Simulation summary

With revPBE+D3(BJ), we obtain for rock-salt HgO (Fm-3m) a cell volume per atom of 14.7 Å³ per atom. As measured, HgO (Imm2) has a volume of 16.13 Å³/atom (diffraction). Calculations on gamma-Si3N4 (under 6 GPa) with GGA-PBE yield an electron effective mass of 0.38 m_e. Measurements on Si3N4 (amorphous) find an electron mass of 0.5 m_e (film, approximate value).